Computed values

| compound | symmetry | case | functional | remark | result | experiment |
|---|---|---|---|---|---|---|
| ordered Ba0.5Sr0.5TaO3 | P4/mmm | nitrogen atom occupying an oxygen lattice site (site 1 of 3), 1/24 substitution | DFT-r2SCAN | doubtful | substitution energy 1.77 eV | - |
| ReSb4 | P-1 | - | optB88-vdW | - | density of states within about 0.2 eV of the Fermi level 0.332 states/eV per atom | - |
| Ni2Pd4Si3 (0 1 0) surface | Amm2 | slab thickness = 21.2 Å | DFT-PBEsol | - | surface energy 2.14 J/m2 | - |
| Nb2Ta4AsPC4 | Cm | - | DFT-r2SCAN | - | mean distance from P to its 5 nearest neighbours 2.544 Å; mean distance from As to its 5 nearest neighbours 2.642 Å | - |
| delafossite CoPdO2 (11-20) surface | - | slab thickness = 4.2 Å | DFT-PBE | - | density of states within about 0.2 eV of the Fermi level 0.881 states/eV per atom | - |
| VNbO5 (1 0 0) surface | Pmn21 | slab thickness = 9.3 Å | DFT-r2SCAN | doubtful: it includes the strain energy of another functional's geometry | surface energy 0.69 J/m2 | - |
| SiO2 (0 1 0) surface | Cc | slab thickness = 4.4 Å | Vashishta (force field) | - | surface energy 0.31 J/m2 | SiO2 (phase not stated): mean surface energy = 0.287 J/m² |
| ordered Hf0.5Zr0.5O2 (1 1 0) surface | I41/a | slab thickness = 5.4 Å | RPBE | - | electron affinity 2.06 eV | - |
| ordered BiSI0.5Cl0.5 | Pmn21 | - | SevenNet-0+D3(BJ) (machine-learned potential) | - | shear modulus (Hill average) 8.26 GPa; Young's modulus (Hill average) 22.06 GPa; highest zone-centre vibration of the computed cell 269.2 cm⁻¹; energy of mixing from BiSCl and BiSI in the Pnma structure 9.301 meV/atom; Poisson's ratio (Hill average) 0.335 | - |
| ordered Mg0.75Zn0.25O (11-20) surface | R-3m | slab thickness = 4.5 Å | DFT-PBE | - | mean distance to the nearest neighbour 2.053 Å; distance between the film's outermost nuclei 2.966 Å; shortest distance between two atoms 1.992 Å | - |
| Ca2SiCO6 | R32 | magnesium atom occupying a calcium lattice site, 1/8 substitution | DFT-r2SCAN | - | theoretical widest gap near the Fermi level 4.518 eV; theoretical gap between filled and empty levels 4.518 eV | - |
| MoSeS | C2/m | freestanding sheet, N = 2 layers | HSE06@PBE | - | theoretical smallest direct gap 2.089 eV | - |
| Al4CuW (1 1 0) surface | Cmme | slab thickness = 9.0 Å | r2SCAN+SOC | - | work function 4.26 eV | - |
| AlN | F-43m | - | PET-OMAD-S (machine-learned potential) | - | volume 10.5 Å³/atom | AlN (P63mc): volume = 10.43 Å³/atom (diffraction) |
| HfSeTe | - | neutral Hf vacancy in a sheet, under +4.8% of biaxial strain in its plane, 36-atom cell, from the pure elements | WC | doubtful: it includes the strain energy of another functional's geometry | formation energy 5.15 eV | - |
| Sn2HfSe6 | C2/m | freestanding sheet, 1-layer | PBE+D3(BJ) | - | electron affinity 5.49 eV | - |
| cubic ZrOS (0 0 1) surface | - | slab thickness = 11.4 Å | DFT-PBEsol | - | mean distance to the nearest neighbour 2.177 Å; distance between the film's outermost nuclei 9.783 Å; shortest distance between two atoms 1.897 Å | - |
| ferroelectric orthorhombic ZrO2 | - | neutral hydrogen in an interstitial position, 24-atom supercell, O-rich conditions | SevenNet-l3i5 (machine-learned potential) | - | formation energy 1.44 eV | - |
| TiFeSb | F-43m | (110) surface, 8.3 Å film | DFT-PBEsol | - | density of states within about 0.2 eV of the Fermi level 0.821 states/eV per atom; spin polarisation near the Fermi level -27.32 %; largest spin moment on one atom 1.646 μB | - |
| WGeSi | I4mm | neutral Ge vacancy, 27-atom cell, from the pure elements | PET-OMat-S (machine-learned potential) | - | formation energy 1.67 eV | - |
| NbIrSi | Pnma | - | DFT-PBEsol | - | density of states within about 0.4 eV of the Fermi level 0.391 states/eV per atom | - |
| Pt2Si3 (0001) surface | P63/mmc | slab thickness = 6.0 Å | rSCAN | doubtful | density of states within about 0.2 eV of the Fermi level 0.296 states/eV per atom | - |
| chalcopyrite MgSnAs2 | I-42d | - | MACE-MPA-0 (machine-learned potential) | - | volume 28.4 Å³/atom | - |
| ordered ZnTe0.5Se0.25S0.25 | P-42m | - | DFT-PBEsol | - | density 5.378 g/cm³; mean distance to the nearest neighbour 2.443 Å; lattice constant a 5.797 Å; lattice constant c 5.769 Å; mean distance from Te to its 4 nearest neighbours 2.593 Å; mean distance from S to its 4 nearest neighbours 2.377 Å | - |
| beta-Ge3N4 | - | - | PBE0@PBE | - | theoretical smallest direct gap 4.612 eV | - |
| ordered PbSe0.5S0.5 | P4/mmm | - | DFT-PBEsol | - | highest zone-centre vibration of the computed cell 101.8 cm⁻¹; energy of mixing from PbS and PbSe in the Fm-3m structure 12.96 meV/atom | - |
| InSbSeTe2 | R3m | freestanding sheet, N = 2 layers | PBE+D3(BJ) | - | electron affinity 4.93 eV | - |
| Si2CGe (11-20) surface | P3m1 | slab thickness = 6.9 Å | PBEsol+D3(BJ) | doubtful: it includes the strain energy of another functional's geometry | surface energy 0.77 J/m2 | - |
| CeB2C2 | P4/mbm | - | DFT-PBE | - | lattice constant a 5.376 Å; lattice constant c 3.768 Å; density 5.664 g/cm³; mean distance to the nearest neighbour 1.777 Å; mean distance from Ce to its 16 nearest neighbours 2.785 Å | a = 5.395, c = 3.865 Å (tetragonal, 300 K, neutron powder diffraction) |
| Ta2C | - | (10-10)-cut slab, around 8 angstroms thick, outermost tantalum swapped out for niobium | DFT-PBEsol | - | work function 3.32 eV | - |
| Mo2WNb2 (0 1 0) surface | Fmm2 | slab thickness = 4.6 Å | DFT-PBE | - | density of states within about 0.2 eV of the Fermi level 1.135 states/eV per atom | - |
| WTa2Si6 | C222 | - | PET-OMAD-S (machine-learned potential) | - | bulk modulus 190 GPa | - |